rock salt calcium oxide
functional: r2SCAN
cell volume per atom: 14 Å³/atom
measured: volume = 13.92 Å³/atom (300 K, diffraction)